Calculated properties

Formula & Space group & Theory & Calculated minimum direct energy gap [eV] & lab value \\
\hline
AlInP$_2$ & P$\bar{4}$m2 & WC & 1.320 & Al0.5In0.5P (alloy, F-43m): smallest direct gap 2.69 eV (film, 5 K) \\